TaWMo5 (I4mm), neutral Ta-on-Mo antisite (site 5 of 5), 35-atom cell; r²SCAN (remark: doubtful: the result may have an error that comes from the set-up or the analysis); mean radial shift ⟨Δr⟩ of the defect's first neighbours (negative if inward): 0.012 angstrom
tetragonal Al1 Pt3 (I4/mcm), Pb_Pt (site 1 of 2), on 1 of 24 sublattice sites; r²SCAN+SOC; N(E) within ~0.4 eV of EF: 0.412 states/eV per atom
CrS2 (R3m); rVV10; calculated VBM–CBM gap: 0.42 eV
tetragonal Al4 Ni2 Pt1 Ru1 (P4/mmm), Ag_Pt, on 1 of 4 sublattice sites; PET-OMat-S (machine-learned potential); energy of substitution: 2.32 eV
trigonal In8 S1 Se4 Te3 (P3m1), P_Se (site 3 of 4), on 1 of 12 sublattice sites; HSE06+D3(BJ) (remark: doubtful); calculated max. energy gap near EF: 0.557 eV; M_tot per cell: 1 μ_B
triclinic Ca4 Ge1 Se2 Te3 (P1); PBEsol; E_f: -1.42 eV per atom
K2NiF4-type Sr2TiO4, Na_Sr, on 1 of 10 sublattice sites; r²SCAN; calculated max. energy gap near EF: 2.406 eV; calculated HOMO-LUMO gap: 0.000 eV; vs experiment: undoped Sr2TiO4 (I4/mmm): band gap = 3.52 eV (powder, 295 K, diffuse reflectance)
ScAlO3 perovskite (Pnma), Se substituting for O (site 2 of 2), 1 in 24; PBEsol (remark: doubtful: the cell isn't fully relaxed); energy of substitution: 7.39 eV
rhombohedral Al4 Co3 (R3m); PBEsol; unit-cell edge length a: 2.702 angstrom; lattice parameter c: 42.66 angstrom; density ρ: 5.259 g cm⁻³; average nearest-neighbor distance: 2.470 angstrom; shortest interatomic distance: 2.407 angstrom
(010)-oriented orthorhombic Sb4 Se3 Te3 surface (Immm), 12.1 Å slab; TM; N(E) within ~0.2 eV of EF: 0.534 states/eV per atom
monoclinic Cu1 O2 Sr1 (P2_1/m); PBEsol; N(E) within ~0.4 eV of EF: 0.176 states/eV per atom
rhombohedral N6 Sc8 Zr1 (R-3); HSE06; E_f: -1.68 eV per atom